First-principles data

PBE+D3(BJ) predicts that a (10$\bar{1}$0)-oriented wurtzite MgTe surface (d$_{slab}$ = 16.0 Å) (remark: doubtful: it includes the strain energy of another functional's geometry) has a surface energy of 0.4 J/m². r²SCAN+rVV10 predicts that a (001)-oriented C49 ZrSi$_2$ surface (d$_{slab}$ = 5.5 Å) has a work function of 4.3 eV. As measured, ZrSi2 (Cmcm) has a work function of 3.95 eV. DFT (PBEsol) gives the neutral Ti vacancy (V$_\text{Ti}$) in TiTaSi$_4$ (Amm2) (30-atom cell, chemical potentials of the pure elements) a formation energy of 2.0 eV. DFT (r2SCAN) gives a (11$\bar{2}$0)-oriented Ca$_2$Zn$_2$S$_3$Se surface (P3m1) (d$_{slab}$ = 6.3 Å) (remark: doubtful: it includes the strain energy of another functional's geometry) a surface energy of 0.4 J/m². DFT (PBE) gives a (001)-oriented Au surface (Fm$\bar{3}$m) (d$_{slab}$ = 8.2 Å) a work function of 5.2 eV. Measurements on it find a work function of 5.47 eV (fcc, single crystal, (001) face). DFT (PBE) gives a (100)-oriented SrCaTi$_2$O$_6$ surface (I$\bar{4}$2m) (d$_{slab}$ = 5.5 Å) an ionization potential of 5.6 eV. PET-OMat-S (machine-learned potential) gives Ti$_2$IrCo$_2$Al (Amm2) a volume of 14 Å³ per atom. DFT (r2SCAN) predicts that Ta$_4$NbVN$_6$ (P3) has a formation energy of -1.3 eV per atom. PET-MAD-S 1.6 (machine-learned potential) predicts that ZrTiGe2Si2 (F222) has a shear modulus (Hill average) of 78.32 GPa, a Young's modulus (Hill average) of 190.6 GPa, a Poisson's ratio (Hill average) of 0.217, a longitudinal speed of sound in a polycrystal of 6.117 km/s, a transverse speed of sound in a polycrystal of 3.677 km/s and an elastic Debye temperature of 477.8 K. DFT (r2SCAN) predicts that a sheet of BiSbSe3 (remark: doubtful) has an electron affinity of 4.9 eV. PBE+D3(BJ) predicts that a freestanding sheet of Sb$_2$Se$_2$Te (R3m) (number of layers: 1) has a mean distance to the nearest neighbour of 2.900 Å, a height between the outermost atoms of 6.981 Å and a lattice constant a of 4.075 Å. DFT (PBEsol) gives a substitutional Pb impurity at the Y site (Pb$_\text{Y}$) in MgY$_2$S$_4$ (I4$_1$/amd) (site fraction 1/8) a lattice constant a of 7.816 Å, a lattice constant c of 11.11 Å, a mean distance from the doped site to its 6 nearest neighbours of 2.796 Å and a change in volume per atom of 0.709 %. DFT (r2SCAN) gives a neutral Cu interstitial in GaBP2 (R3m) (under +1% of biaxial strain in the (0001) plane ({111} on the underlying cubic axes), 28-atom cell) a largest spin moment on one atom of 0.054 μB. MACE-MPA-0 (machine-learned potential) predicts that Fe2GeSi (P21) has a shear modulus (Hill average) of 103.5 GPa and a Young's modulus (Hill average) of 254.0 GPa. DFT (r2SCAN) gives a (100)-oriented VOTe surface (Cmmm) (d$_{slab}$ = 12.8 Å) a density of states within about 0.2 eV of the Fermi level of 0.514 states/eV per atom, a spin polarisation near the Fermi level of 67.97 % and a largest spin moment on one atom of 1.643 μB. revTPSS gives HfVMo2 (P2/m) a density of states within about 0.4 eV of the Fermi level of 1.013 states/eV per atom. DFT (PBE) gives the (11-20) surface of alpha-GeTe (R3m) (10.5 Å film) an ionization potential of 4.9 eV. DFT (PBE) predicts that 3R-MoSSe has a calculated band gap of 0.7 eV. When MoSSe (P3m1) is measured, the optical gap is 1.68 eV (film, 1 layer, photoluminescence). DFT (PBEsol) predicts that the (010) surface of Te2GeO6 (P21/c) (6.9 Å film) has a mean distance to the nearest neighbour of 1.907 Å, a distance between the film's outermost nuclei of 4.903 Å and a shortest distance between two atoms of 1.829 Å. PET-OMat-S (machine-learned potential) predicts that a substitutional Sb impurity at the Si site (Sb$_\text{Si}$) (6-fold site) in Ge$_3$Si$_3$N$_8$ (R$\bar{3}$m) (site fraction 1/6) has a substitution energy of 4.4 eV. optB88-vdW gives neutral Te on the Se site (Te$_\text{Se}$) (site 2 of 3) in Nb$_2$Se$_3$Te (P3m1) (24-atom supercell at +1% (0001) epitaxial strain) a density of states within about 0.4 eV of the Fermi level of 0.682 states/eV per atom. DFT (PBEsol) gives orthorhombic CaF$_2$ a lattice constant a of 5.904 Å, a lattice constant b of 3.564 Å and a lattice constant c of 6.952 Å. When it is measured, a = 6.018, b = 3.614, c = 7.023 Å (single crystal, single-crystal X-ray diffraction, on the paper's own axes). PBE+D3(BJ) gives a freestanding sheet of SnSSe (P3m1) (N = 4 layers) (remark: doubtful) an electron affinity of 5.5 eV. DFT (PBE) predicts that a (11$\bar{2}$0)-oriented MoRu surface (P$\bar{6}$m2) (d$_{slab}$ = 9.7 Å) has a density of states within about 0.2 eV of the Fermi level of 1.066 states/eV per atom.